{"formula": "Li2F", "sg": "No. 164", "xc": "SevenNet-0 (machine-learned potential)", "volume [Å³ per atom]": 12.9}
{"formula": "VO", "sg": "No. 139", "xc": "rSCAN", "remark": "doubtful: the cell isn't fully relaxed", "magnetic moment [μB per atom]": 0.00}
{"formula": "Zn2HgSTe2", "sg": "No. 156", "xc": "RPBE", "volume [Å³ per atom]": 29.9}
{"formula": "Mn3PtAu2Sb3", "sg": "No. 156", "xc": "DFT (LDA)", "magnetic moment [μB per atom]": 1.50}
{"formula": "Y2GaP3", "sg": "No. 187", "xc": "DFT (PBEsol)", "formation energy [eV per atom]": -0.89}
{"formula": "CsHfF3", "sg": "No. 221", "xc": "DFT (PBEsol)", "volume [Å³ per atom]": 16.8}
{"formula": "LaTiO2S", "sg": "No. 123", "xc": "DFT (PBEsol)", "volume [Å³ per atom]": 14.8}
{"formula": "SnF2Br2", "sg": "Cmmm", "case": "+1.2% biaxial strain in the (010) plane", "xc": "r2SCAN+D3(BJ)", "lattice constant a [Å]": 4.228, "lattice constant b [Å]": 15.77, "lattice constant c [Å]": 4.225, "density [g/cm³]": 3.732, "mean distance to the nearest neighbour [Å]": 2.243, "shortest distance from Sn to its first shell of neighbours [Å]": 2.112}
{"formula": "BaSrHf2O6", "sg": "No. 123", "xc": "MS2", "electron effective mass [electron masses]": 0.47}
{"formula": "Sb2BiClI2", "sg": "No. 26", "xc": "PBE+D3(BJ)", "density of states within about 0.4 eV of the Fermi level [states/eV per atom]": 0.207}
{"formula": "Cd2Be2S3Se", "sg": "No. 25", "xc": "PET-MAD-S 1.6+D3(BJ) (machine-learned potential)", "lowest optical phonon at the zone centre (negative if imaginary) [cm⁻¹]": 34.03}
{"formula": "NbP", "sg": "No. 109", "case": "at 4 GPa", "xc": "DFT (PBEsol)", "volume [Å³ per atom]": 15.2}
{"formula": "γ-TiH", "sg": "P42/mmc", "case": "-2.4% biaxial strain in the (001) plane", "xc": "DFT (r2SCAN)", "remark": "without LO-TO splitting", "highest zone-center phonon [cm⁻¹]": 1471}
{"formula": "HfO2", "sg": "No. 29", "xc": "DFT (LDA)", "theoretical smallest direct gap [eV]": 4.407, "lab value": "HfO2 (monoclinic, P21/c): smallest direct gap 5.61 eV (powder, 300 K, diffuse reflectance)"}
{"formula": "Ga4TeSeS2", "sg": "No. 156", "case": "+1.5% biaxial strain in the (0001) plane", "xc": "rVV10", "energy relative to the unstrained cell [meV/atom]": 3.396, "mean in-plane stress, positive in tension [GPa]": 1.386}
{"formula": "PbMnI4", "sg": "No. 166", "xc": "DFT (LDA)", "lowest optical phonon at the zone centre (negative if imaginary) [cm⁻¹]": 17.64}
{"formula": "FeNi2ZnAl2", "sg": "No. 6", "case": "+2% uniaxial strain along [001]", "xc": "DFT (PBE)", "lattice constant a [Å]": 6.403, "lattice constant b [Å]": 2.891, "lattice constant c [Å]": 8.257, "density [g/cm³]": 6.686, "mean distance to the nearest neighbour [Å]": 2.475, "shortest distance from Al to its first shell of neighbours [Å]": 2.435}
{"formula": "rock-salt CaSe", "sg": "Fm-3m", "case": "at 0.5 GPa", "xc": "r2SCAN+D4", "electron effective mass [electron masses]": 0.39}
{"formula": "NiAuRuAl", "sg": "No. 47", "case": "at 9 GPa", "xc": "SCAN", "density of states within about 0.2 eV of the Fermi level [states/eV per atom]": 0.789, "mean Fermi velocity [10⁵ m/s]": 2.726}
{"formula": "Mo", "xc": "DFT (PBE)", "density [g/cm³]": 10.09, "mean distance to the nearest neighbour [Å]": 2.737, "lattice constant a [Å]": 3.161, "mean distance from the Mo site to its 14 nearest neighbours [Å]": 2.919, "lab value": "density 10.22 g/cm³ (at STP), a = 3.147 Å (powder, 298 K, X-ray diffraction)"}
{"formula": "W6C5", "sg": "No. 12", "xc": "PET-OMat-S (machine-learned potential)", "volume [Å³ per atom]": 11.0}
{"formula": "CrMoN2", "sg": "No. 164", "xc": "DFT (PBE)", "remark": "doubtful", "density of states within about 0.2 eV of the Fermi level [states/eV per atom]": 0.683, "mean Fermi velocity [10⁵ m/s]": 4.314}
{"formula": "Li4CoF7", "sg": "F-43m", "case": "-0.75% biaxial strain in the (001) plane", "xc": "DFT (PBE)", "volume [Å³ per atom]": 12.2}
{"formula": "Al2NP", "sg": "No. 115", "xc": "DFT (LDA)", "density [g/cm³]": 2.833, "mean distance to the nearest neighbour [Å]": 2.046, "lattice constant a [Å]": 3.455, "lattice constant c [Å]": 4.858, "mean distance from the Al site to its 4 nearest neighbours [Å]": 2.124}